glaserite K₃NaO₈S₂, at p = 10 GPa / PBE0@PBE / calculated minimum direct band gap 9.407 eV
Fe3AlO6 (R3) / PBE / formation energy -1.7 eV atom⁻¹
intermetallic Co₂AgCu (No. 10) / SCAN / total magnetic moment per atom 0.9 μB/atom
4H-carborundum, initial symmetry P63mc / HSE06 / calculated band-gap energy 3.2 eV [observed: band gap 3.26 eV (4H, indirect)]
W5Ge3 (P63/mcm), +1.5% biaxial strain in the (0001) plane / r²SCAN / N(E) within ~0.4 eV of E_F 0.679 states/eV per atom
yttrium gallium nitride YGaN₂ (No. 156) / rSCAN (remark: doubtful) / m_h* (harmonic average over directions) 1.631 m₀
MgZn2SSe2 (P3m1), on the lattice of CdZn2SSe2 / r²SCAN / mean nearest-neighbour distance 2.443 Å / mean Mg-site bond distance (CN = 4) 2.511 Å
ordered Mg₀.₅Zn₀.₅O (No. 115), +1% equibiaxial strain in (001) / PBE / calculated band-gap energy 1.9 eV [observed: Mg0.5Zn0.5O (alloy, P63mc): band gap 4.5 eV (film)]